{"formula": "Ni31Si12", "sg": "P321", "xc": "HSE06+D3", "spin moment at the Ni site [μ_B]": 0.00}
{"formula": "KPb2Cl5", "sg": "P21/c", "xc": "DFT (PBE)", "remark": "it relaxed far from the starting structure", "enthalpy of formation [eV atom⁻¹]": -1.41}
{"formula": "chalcopyrite cadmium silicon arsenide", "sg": "No. 122", "xc": "r2SCAN+D3", "atomic volume [Å³ per atom]": 23.6}
{"formula": "CdSc2S4 thiospinel", "case": "using the r²SCAN-relaxed structure", "xc": "HISS", "calculated VBM–CBM gap [eV]": 2.50, "measured": "optical gap = 2.3 eV (spinel, optical absorption)"}
{"formula": "orthorhombic CuSe3Br", "sg": "No. 53", "xc": "r2SCAN+rVV10", "stiffness matrix element C33 [GPa]": 63.6, "stiffness matrix element C44 [GPa]": 16.6, "stiffness matrix element C66 [GPa]": 11.3}
{"formula": "orthorhombic lanthanum ferrite", "sg": "No. 62", "case": "r2SCAN+U relaxed structure", "xc": "CAM-B3LYP", "calculated min. direct gap [eV]": 6.73}
{"formula": "ottemannite tin sesquisulfide", "xc": "HSEsol", "unit cell dimension a [Å]": 8.894, "unit-cell edge length b [Å]": 3.733, "cell length c [Å]": 14.020, "measured": "a = 8.864, b = 3.747, c = 14.02 Å (diffraction, on the paper's own axes)"}
{"formula": "rhombohedral vanadium(III) chloride", "sg": "No. 148", "xc": "DFT (r2SCAN)", "enthalpy of formation [eV atom⁻¹]": -1.64, "measured": "formation enthalpy = -134 kcal/mol (298 K)"}
{"formula": "rhombohedral K3B6O10Br", "sg": "No. 160", "xc": "vdW-DF3-opt2", "calculated min. direct gap [eV]": 5.08}
{"formula": "monoclinic NaBa2Cu3S5", "sg": "No. 12", "case": "using the r²SCAN-relaxed structure", "xc": "r2SCAN0", "calculated VBM–CBM gap [eV]": 2.40}
{"formula": "tetragonal bismuth oxide iodide", "xc": "DFT (PBEsol)", "highest Γ phonon frequency (with NAC) [cm⁻¹]": 480}
{"formula": "antifluorite diberyllium boride", "xc": "AM05", "unit cell dimension a [Å]": 4.555, "measured": "a = 4.661 Å (fluorite type)"}
{"formula": "CaCu5-type LaNi5", "sg": "P6/mmm", "xc": "vdW-DF2", "bulk modulus [GPa]": 112, "measured": "bulk modulus = 137.4 GPa (ultrasound)"}
{"formula": "cubic perovskite potassium cobalt fluoride", "xc": "rVV10", "remark": "in its own antiferromagnetic order", "total magnetic moment per atom [μ_B/atom]": 0.00}
{"formula": "cubic titanium tetrabromide", "xc": "MACE-MPA-0 (a learned potential that was trained on PBE), at its own relaxed structure and not DFT's", "atomic volume [Å³ per atom]": 51.1, "measured": "volume = 35.67 Å³/atom (diffraction)"}
{"formula": "perovskite NaOsO3", "xc": "HSE06+D3", "spin moment at the Os site [μ_B]": 1.22, "measured": "ordered moment = 1 μB (perovskite, for Os)"}
{"formula": "LBO (lithium triborate)", "xc": "rev-vdW-DF2", "enthalpy of formation [eV atom⁻¹]": -2.54, "measured": "formation enthalpy = -2335.9 kJ/mol, or -2.69 eV/atom (orthorhombic, 298 K)"}
{"formula": "BeAl2O4", "sg": "Pnma", "case": "on the r2SCAN structure", "xc": "r2SCAN with independent particles and HSE06's gap, where absorption reaches 1 per μm", "calculated optical gap [eV]": 8.37, "measured": "band gap = 9.0 eV (single crystal, 300 K, estimate from VUV reflection and luminescence excitation spectra)"}
{"formula": "monoclinic dithallium tritelluride", "sg": "No. 9", "xc": "HSEsol", "unit cell dimension a [Å]": 11.866, "unit-cell edge length b [Å]": 6.671, "cell length c [Å]": 10.225, "lattice parameter β [°]": 122.31}
{"formula": "Fe2MnGa", "sg": "Fm-3m", "xc": "AM05", "spin moment at the Fe site [μ_B]": 0.00, "spin moment at the Mn site [μ_B]": 2.21}
{"formula": "corundum-type Ti2O3", "sg": "R-3c", "xc": "r2SCAN+D4", "total magnetic moment per atom [μ_B/atom]": 0.00}
{"formula": "β-LiAl", "sg": "Fd-3m", "xc": "DFT (r2SCAN)", "atomic volume [Å³ per atom]": 15.9}
{"formula": "cubic lithium fluoride", "sg": "No. 225", "xc": "r2SCAN+rVV10", "longitudinal wave velocity vl [km s⁻¹]": 7.65, "transverse sound velocity vt [km s⁻¹]": 4.68, "θD [K]": 773, "measured": "longitudinal speed of sound = 7.2 km/s (298 K), transverse speed of sound = 4.31 km/s, Debye temperature = 736 K (calorimetric)"}
{"formula": "cubic spinel cadmium chromite", "xc": "MS2", "spin moment at the Cr site [μ_B]": 2.39}
{"formula": "rhombohedral TiF3", "sg": "R-3c", "xc": "DFT (r2SCAN)", "atomic volume [Å³ per atom]": 14.4, "measured": "volume = 14.53 Å³/atom (diffraction)"}
{"formula": "cubic LaIr2", "sg": "No. 227", "xc": "vdW-DF-cx", "atomic volume [Å³ per atom]": 18.7, "measured": "volume = 18.92 Å³/atom (diffraction)"}
{"formula": "PdTe2", "sg": "P-3m1", "xc": "r2SCAN-L", "atomic volume [Å³ per atom]": 25.6, "measured": "volume = 23.90 Å³/atom (113 K, diffraction)"}
{"formula": "L12 FePd3", "xc": "hybrid DFT (HSE06)", "enthalpy of formation [eV atom⁻¹]": -0.32, "measured": "formation enthalpy = -63.99 kJ/mol (high-temperature direct synthesis calorimetry)"}
{"formula": "monoclinic Sm2Mn3Sb4S12", "sg": "No. 12", "xc": "DFT (r2SCAN)", "remark": "4f moments left out", "spin moment at the Mn site [μ_B]": 4.25}
{"formula": "rock-salt rubidium fluoride", "sg": "No. 225", "xc": "rVV10", "stiffness matrix element C33 [GPa]": 70.3, "stiffness matrix element C44 [GPa]": 9.7, "stiffness matrix element C66 [GPa]": 9.7, "measured": "C44 = 9.25 GPa (NaCl structure, single crystal, 298 K, adiabatic, ultrasonic)"}
{"formula": "Be3Al2Si6O18", "sg": "P6/mcc", "xc": "AM05", "modulus of elasticity in shear (isotropic) [GPa]": 72.8, "Young's modulus of a randomly oriented polycrystal [GPa]": 192, "Poisson's ratio (polycrystalline average)": 0.317, "stiffness matrix element C11 [GPa]": 291, "stiffness matrix element C12 [GPa]": 125, "stiffness matrix element C13 [GPa]": 117, "measured": "shear modulus = 79.2 GPa (beryl, single crystal, 298 K), Poisson's ratio = 0.306 (beryl, single crystal, 298 K, sample of density 2.724 g/cm3, Hill average from single-crystal elastic constants, ultrasonic pulse), C11 = 290 GPa (beryl), C12 = 128.9 GPa (hexagonal, single crystal, 298 K), C13 = 118.5 GPa (hexagonal, single crystal, 298 K)"}
{"formula": "Cd4P2I3", "sg": "Pbca", "case": "on the r2SCAN+rVV10 structure", "xc": "LC-ωPBE", "calculated min. direct gap [eV]": 7.08}